First-principles data

At the PBEsol level, intermetallic Ir2CuAl4 [R-3m, No. 166] ([1-100], [11-20] shear strain component = +2.25%) shows a computed band gap of 0.00 eV.
According to PET-MAD-S 1.6 (machine-learned potential), zircon-type LuVO4 [I41/amd] (-1% uniaxial strain along [110]) has a volume of 12.7 Å³/atom. In the lab, unstrained LuVO4 (I41/amd) shows a volume of 12.80 Å³/atom (298 K, diffraction).